- AgGaO₅S (C2/c), lattice fixed to that of AgInSO₅: GGA-PBEsol calculated VBM–CBM gap 1.12 eV
- Al₃In₃NP₅ (P3m1): HSE calculated VBM–CBM gap 0.32 eV
- Sr3CaS3O (P4/mmm): SG4 calculated VBM–CBM gap 1.96 eV
- gallium antimonide (R-3m), ε_[0001] = +1%, uniaxial: HSE calculated VBM–CBM gap 0.48 eV; vs experiment: unstrained GaSb (zincblende, F-43m): band gap 0.81 eV (4 K)
- Ag₃S₂SbSe₂ (C2): TPSSh calculated VBM–CBM gap 0.66 eV
- I₆SnTlY (P312), lattice fixed to that of YTlGeI₆: PBE0 calculated VBM–CBM gap 3.79 eV
- Ba₃MoO₆ (C2/m), (010) in-plane biaxial strain of +2%, no out-of-plane cell relaxation: HSE calculated VBM–CBM gap 3.27 eV
- Cl₄K₂O₂Os (I4/mmm): HSE calculated VBM–CBM gap 3.46 eV
- Mg4HgZnTe6 (P3m1), on the lattice of Cd4HgZnTe6: B3LYP calculated VBM–CBM gap 1.53 eV
- scandium disilicide (P6/mmm), lattice fixed to that of YSi₂: GGA-PBEsol calculated VBM–CBM gap 0.00 eV
- WMoO4 (R3m): HSE calculated VBM–CBM gap 0.87 eV
- 1T-vanadium disulfide, ε_[11-20] = -1.2%, uniaxial: r2SCAN-L calculated VBM–CBM gap 0.00 eV
- cubic perovskite BaMoO₃ (Pm-3m), [111] axis strained by -3%, remaining dimensions unchanged: PBEsol+DMFT calculated VBM–CBM gap 0.00 eV
- Ga₃In₂N₄Sb (Cm): HSE calculated VBM–CBM gap 0.00 eV
- AgS₄Sr₂Y (P2/m), lattice fixed to that of Sr₂YAgSe₄: DD-RSH-CAM calculated VBM–CBM gap 2.88 eV
- TiW6Ga (Amm2): HSE calculated VBM–CBM gap 0.00 eV
- Na2CdSnSeS3 (P1): DSH calculated VBM–CBM gap 3.68 eV
- Al₂As₂GaSb (I-4m2), under 1.5 GPa pressure: HSE calculated VBM–CBM gap 1.78 eV
- AsGa₂In₂P₂Sb (P2), under 1 GPa pressure: mBJ calculated VBM–CBM gap 0.77 eV
- Hf2WGa3 (R-3m), on the lattice of Hf2WAl3: r²SCAN calculated VBM–CBM gap 0.00 eV
- CuMo₄NbPt₂ (P-4m2): HISS calculated VBM–CBM gap 0.00 eV
- Ag₂CaP₂Sr (P-3m1): LDA (VWN) calculated VBM–CBM gap 0.00 eV
- AuZn₄Zr (P6/mmm), under biaxial strain of -0.8% in the (11-20) plane: HSE calculated VBM–CBM gap 0.00 eV
- AlGa₂N₄Sc (P-42m), under biaxial strain of -1.6% in the (100) plane: PBE0 calculated VBM–CBM gap 4.57 eV
- LaPdMnGe2 (I-4m2), +2% biaxial strain in the (110) plane: HSE calculated VBM–CBM gap 0.00 eV
- Cu₆TaVZn₄ (I4/mmm): PBEsol+DMFT calculated VBM–CBM gap 0.00 eV
- CoMn (Pmma): r²SCAN calculated VBM–CBM gap 0.00 eV
- Al₂LiSc₃ (P4/mmm): r²SCAN calculated VBM–CBM gap 0.00 eV
- AgBa₂LiP₂ (P-6m2), lattice fixed to that of LiBa₂AgAs₂: r²SCAN calculated VBM–CBM gap 0.95 eV
- In₂Ni (Fm-3m), under biaxial strain of +2% in the (001) plane: BLYP calculated VBM–CBM gap 0.00 eV
- BCuHgS₄Zn (I-4): HSEsol calculated VBM–CBM gap 1.98 eV
- Sc5Rh (C2/m): HSE calculated VBM–CBM gap 0.00 eV